Calculated properties

With DFT (r2SCAN), we obtain for Ag2MgSnTe4 (space group I-4, #82) an elastic shear modulus of 13 GPa and a Young's modulus E of 35 GPa. With DFT (r2SCAN), we obtain for TlSiTe3 (space group R-3) an elastic shear modulus of 7 GPa and a Young's modulus E of 18 GPa. With DFT (r2SCAN), we obtain for Li3NiIr5Zn (space group Cm, #8) an elastic shear modulus of 81 GPa and a Young's modulus E of 213 GPa. With r2SCAN+rVV10, we obtain for gallium germanium telluride (GaGeTe) (space group R-3m, #166) an elastic shear modulus of 23 GPa and a Young's modulus E of 56 GPa. With DFT (r2SCAN), we obtain for MgTaN2 (space group I4_1/amd, #141) an elastic shear modulus of 192 GPa and a Young's modulus E of 464 GPa. With DFT (r2SCAN), we obtain for Re3Cu3As4 (space group R-3) an elastic shear modulus of 45 GPa and a Young's modulus E of 122 GPa. Calculations on Li2BaNb4O8 (space group P2_1/m, #11) with r2SCAN+rVV10 yield an elastic shear modulus of 82 GPa and a Young's modulus E of 210 GPa. Calculations on Rb2Si4O9 (space group P-1, #2) with DFT (r2SCAN) yield an elastic shear modulus of 11 GPa and a Young's modulus E of 27 GPa. In the lab, Rb2Si4O9 (amorphous) shows a shear modulus of 18.2 GPa. With DFT (r2SCAN), we obtain for YMgSi (space group P6_3/mmc, #194) an elastic shear modulus of 46 GPa and a Young's modulus E of 112 GPa. With DFT (r2SCAN), we obtain for V5SiC2 (space group I4/mcm, #140) an elastic shear modulus of 184 GPa and a Young's modulus E of 446 GPa. With DFT (r2SCAN), we obtain for Co3NiSi8 (space group Pm-3m, #221) an elastic shear modulus of 85 GPa and a Young's modulus E of 223 GPa. Calculations on Er15Ga2Si14 (space group Immm, #71) with r2SCAN+rVV10 yield an elastic shear modulus of 72 GPa and a Young's modulus E of 175 GPa. With DFT (r2SCAN), we obtain for InSbTeSe2 (space group R3m, #160) an elastic shear modulus of 11 GPa and a Young's modulus E of 30 GPa. Calculations on Sn2SbTe2 (space group R3m) with DFT (r2SCAN) yield an elastic shear modulus of 20 GPa and a Young's modulus E of 49 GPa. Calculations on boron trifluoride (BF3) (space group Pm-3m, #221) with DFT (r2SCAN) yield an elastic shear modulus of 125 GPa and a Young's modulus E of 311 GPa. With r2SCAN+U, we obtain for Ca2CuTeO6 (space group P-1) an elastic shear modulus of 59 GPa and a Young's modulus E of 152 GPa. Calculations on hafnium carbodiimide (Hf(CN2)2) (space group Pnnm, #58) with r2SCAN+rVV10 yield an elastic shear modulus of 20 GPa and a Young's modulus E of 44 GPa. With DFT (r2SCAN), we obtain for LiCoO2 (space group Fd-3m) an elastic shear modulus of 110 GPa and a Young's modulus E of 273 GPa. As measured, LiCoO2 (R-3m) has a shear modulus of 80 GPa (pulse-echo ultrasound) and a Young's modulus of 191 GPa (nanoindentation). Calculations on Y5Pd2Bi (space group I4/mcm, #140) with DFT (r2SCAN) yield an elastic shear modulus of 21 GPa and a Young's modulus E of 58 GPa. Calculations on Ra2YBiO6 (space group Fm-3m, #225) with DFT (r2SCAN) yield an elastic shear modulus of 76 GPa and a Young's modulus E of 191 GPa. With DFT (r2SCAN), we obtain for Ir2S3 (space group Pbcn) an elastic shear modulus of 107 GPa and a Young's modulus E of 269 GPa. Calculations on MgPdBe4 (space group F-43m, #216) with DFT (r2SCAN) yield an elastic shear modulus of 127 GPa and a Young's modulus E of 287 GPa. With r2SCAN+rVV10, we obtain for HgGa2Si4Se2 (space group P6_3/mmc, #194) an elastic shear modulus of 23 GPa and a Young's modulus E of 57 GPa. Calculations on RuAsSe (space group P2_1/c, #14) with r2SCAN+rVV10 yield an elastic shear modulus of 99 GPa and a Young's modulus E of 243 GPa.